First-principles data

formula, space group, functional, calculated band gap [eV], lab value
cubic KTl2GaF6, #225, hybrid DFT (HSE06), 5.9, -
monoclinic B3N3H2, #6, HSE06+D3, 5.1, -
Cd3Ti4S8Cl6, P-3, evGW0, 1.4, -
tetragonal Sr4H4I3Br, #99, r²SCAN+rVV10, 3.8, -
ZrOS, Pnma, DD-r²SCANH with spin-orbit coupling, 3.4, -
orthorhombic TiGe2O6, #65, hybrid DFT (HSE06), 3.0, -
orthorhombic Ca2PbO4, #55, hybrid DFT (HSE06), 2.8, "band gap = 2.94 eV (orthorhombic, powder)"
orthorhombic Sr3Ag2O6, #47, hybrid DFT (HSE06), 2.6, -
Cu3TaTe4, P-43m, hybrid DFT (HSE06), 1.9, -
monoclinic RbAlSe2, #15, hybrid DFT (HSE06), 3.7, -
monoclinic Rb4PtZnO2, #12, hybrid DFT (HSE06), 1.4, -
orthorhombic MgHg2ZnS4, #31, hybrid DFT (HSE06), 1.9, -
monoclinic SrSc2Se4, #10, hybrid DFT (HSE06), 1.6, -
trigonal Cs2BH4, #156, r²SCAN+rVV10, 0.0, -
trigonal SrAlSiH, #164, DD-r²SCANH with spin-orbit coupling, 0.8, "SrAlSiH (P3m1): band gap = 0.63 eV (powder, optical absorption)"
tetragonal BaMgS4, #125, DFT (r2SCAN), 1.4, -